Simulation summary

CuNi4O5 in C2/m, #12 by r2SCAN+rVV10 => net magnetization 0.00 μB per atom
FePO4 in Cc, #9 by PBE => maximum local magnetic moment 3.60 μB, net magnetization 0.00 T, energetic preference for ferromagnetism over the lowest-lying alternative ordering -48 meV per magnetic atom [expt.: FePO4 (Pnma): ordered moment 4.15 μB (for Fe, at 2 K, by neutron diffraction, on a powder)]
Li5Co3As4 in P-42m, #111 by r2SCAN => heat of formation -0.48 eV atom⁻¹
Zr2Ir in Pnma, #62 by r2SCAN => density ρ 10.10 g/cm^3, crystal binding energy relative to isolated atoms 6.93 eV atom⁻¹, DOS at E_F 0.774 per eV per atom
BaMgF4 in Cmcm, #63 by r2SCAN => net magnetization 0.00 μB per atom
ZnMoN2 in P-6m2, #187 by r2SCAN => mean atomic volume 10.6 Å³ per atom
Mn4RhBi4 in P63/mmc, #194 by r2SCAN => heat of formation -0.04 eV atom⁻¹
SrAu2Ge2 in P4/nmm by r2SCAN => net magnetization 0.00 μB per atom